Computed values

HSE06@PBE predicts that AgInAsCl (P3m1) (+1% biaxial strain in the (0001) plane) has a theoretical E_gap of 1.0 eV.

revPBE gives C14 Laves phase Cd2Ca a theoretical E_gap of 0.0 eV.

PBE gives a nanosheet of SnO a theoretical E_gap of 3.1 eV.

PBE0@PBE gives Ge2SeTe (Cm) a theoretical E_gap of 1.3 eV.

PBE+D3(BJ) predicts that trigonal ordered Hf0.8Ti0.2S0.4Se1.6 (P3m1) has a theoretical E_gap of 0.0 eV.

HSE06@PBE gives tetragonal ordered NaCl0.75Br0.25 (I4/mmm) a theoretical E_gap of 5.9 eV.

HSE03 predicts that a nanosheet of Bi2BaTe4 (fixed PbBi2Te4 cell) has a theoretical E_gap of 1.7 eV.

HSE06 predicts that trigonal SnHfS2Se2 (P3m1) has a theoretical E_gap of 1.4 eV.

HSE06@PBE gives a sheet of WMoSe4 (-1.2% biaxial strain in its plane) (remark: doubtful: the step to a band edge, which was taken from another method's bands, may not hold here) a theoretical E_gap of 2.0 eV.

SCAN gives tetragonal ordered W0.5Mo0.5O3 (P4/mmm) a theoretical E_gap of 0.2 eV.

r²SCAN predicts that B1 KF has a theoretical E_gap of 7.0 eV. Experiment gives it a band gap of 11.0 eV (rock-salt, approximate).

B3LYP gives B3 AlSb (uniaxial strain ε = -1.5% along [001]) a theoretical E_gap of 2.3 eV. Measurements on unstrained AlSb (F-43m) find a band gap of 1.6 eV (300 K).

HSEsol predicts that orthorhombic SnFeF4 (Cmmm) has a theoretical E_gap of 2.6 eV.

PW91 predicts that orthorhombic HFeSe2 (Pnnm) (biaxial ε∥ = +1.6%, (001) plane) has a theoretical E_gap of 0.0 eV.

PBE+D3(BJ) predicts that a nanosheet of BiSbBr6 has a theoretical E_gap of 2.6 eV.

LDA gives tetragonal ordered Ba0.5Sr0.5TiO3 (P4/mmm) (uniaxial strain ε = +1.5% along [001]) a theoretical E_gap of 1.6 eV. In the lab, Ba0.5Sr0.5TiO3 (alloy, Pm-3m) shows an optical gap of 3.05 eV (film, spin-coated at 5500 rpm on Si(100), annealed 850 C, reflectance Tauc plot).

GW (G0W0 from PBEsol) predicts that trigonal ordered AgGa0.5Al0.5O2 (P-3m1) has a theoretical E_gap of 2.3 eV.

PBEsol predicts that hexagonal ordered Sn0.5Si0.5C (P6_3mc) has a theoretical E_gap of 1.5 eV.

HSE06 predicts that orthorhombic SiO2 (Pna2_1) has a theoretical E_gap of 7.5 eV. Measurements on SiO2 (phase not stated) find a band gap of 9.0 eV (indirect).

SCAN gives tetragonal TlPd5As (P4/mmm) a theoretical E_gap of 0.0 eV.

PBEsol gives MgZnO2 (C2/m) (-1% uniaxial strain along [001]) a theoretical E_gap of 2.2 eV. When Mg0.5Zn0.5O (alloy) is measured, the band gap is 4.5 eV (film, metastable solid solution).

PBEsol gives rhombohedral NiO (R-3m) a theoretical E_gap of 0.7 eV. In experiments on it, the band gap is 3.86 eV (powder, diffuse reflectance).

HSE06@PBE gives cubic perovskite NbNaO3 a theoretical E_gap of 3.5 eV. Measurements on it find a band gap of 3.29 eV (cubic perovskite).

PBE0@PBE predicts that PbGeI4 (C2/m) has a theoretical E_gap of 2.5 eV.